Computed values

* I$_{4}$S$_{3}$Sb$_{4}$Se (space group Pm): SevenNet-0+D3(BJ) (machine-learned potential) formation energy -0.5 eV per atom
* Hf$_{3}$SSe$_{3}$Te$_{4}$Zr (space group Cm): MACE-MPA-0 (machine-learned potential) (remark: doubtful: it includes the strain energy of another functional's geometry) formation energy referenced to the Cm phases of Hf$_{3}$ZrSe$_{4}$Te$_{4}$ and Hf$_{3}$ZrS$_{4}$Te$_{4}$ -1.768 meV per atom
* BaSrTiO4 (space group I4mm): rigid-ion Morse (force field) G$_{H}$ 49.35 GPa, Young's modulus (Voigt–Reuss–Hill average) 128.3 GPa, elastic modulus C$_{11}$ 163.8 GPa, elastic modulus C$_{12}$ 76.08 GPa, elastic modulus C$_{13}$ 75.05 GPa, elastic modulus C$_{33}$ 181.5 GPa
* fergusonite NbO$_{4}$Y: r²SCAN volume per atom 12 Å^3/atom; vs experiment: volume 12.36 Å³/atom (diffraction)
* tetrataenite (FeNi): GGA-PBEsol ρ$_{0λ}$ averaged over transport directions 6.932 10⁻¹⁶ Ω m², (ρλ)_ab 6.474 10⁻¹⁶ Ω m², ρλ along the c-axis 8.075 10⁻¹⁶ Ω m²
* LaNbO$_{8}$Si$_{2}$ (space group I$\bar{4}$m2): MACE-MPA-0 (machine-learned potential) volume per atom 12 Å^3/atom
* Al3B5N8 (space group Cm): r²SCAN formation energy -1.1 eV per atom
* WSSe (space group C2/m), sheet, 1 layer: rev-vdW-DF2 computed E$_{gap}$ 1.6 eV; vs experiment: WSSe (P3m1): optical gap 1.84 eV (film, 1 layer, photoluminescence band centre)
* SnSSe (space group C2/m), sheet, 3 layers: MACE-MPA-0+D3(BJ) (machine-learned potential) cleavage energy 0.4 J m-2
* CCsN(010) (space group Amm2), 8.6 Å film: HSE IP 6.7 eV
* Cd$_{4}$Mg$_{2}$S$_{5}$Te (space group P3m1), neutral S self-interstitial ($\mathrm{S_{i}}$), 48-atom cell, from the pure elements: PBE+D3 (remark: doubtful: it includes the strain energy of another functional's geometry) formation energy 1.4 eV
* Hf$_{3}$N$_{8}$Si$_{3}$ (space group Imm2): GGA-PBE average electron effective mass 0.46 m_e
* Au$_{2}$Ni$_{3}$(10$\bar{1}$1) (space group R$\bar{3}$m), 4.7 Å film: GGA-PBEsol net spin moment 0.4 Bohr magnetons per atom
* NNaO$_{2}$ (space group Imm2): GGA-PBEsol unit-cell edge length a 3.547 angstrom, cell parameter along the b axis 5.418 angstrom, c-axis lattice parameter 5.520 angstrom, theoretical density 2.160 g/cm3, nearest-neighbor distance averaged over all atoms 1.566 angstrom, average distance from N to its 2 nearest neighbors 1.267 angstrom; vs experiment: a = 3.502, b = 5.379, c = 5.521 Å (30 K, diffraction, on the paper's own axes), density 2.168 g/cm³ (given as specific gravity)
* HfSe$_{4}$Zr (space group C2/m), 2D sheet, 2 layers: PBE0@PBE IP 6.2 eV
* Ga4Te2SeS (space group P3m1), neutral Te vacancy (site 1 of 2), 32-atom cell: HSE06@PBE computed largest eigenvalue gap in the neighborhood of the Fermi level 0.469 eV, computed occupied-unoccupied gap 0.469 eV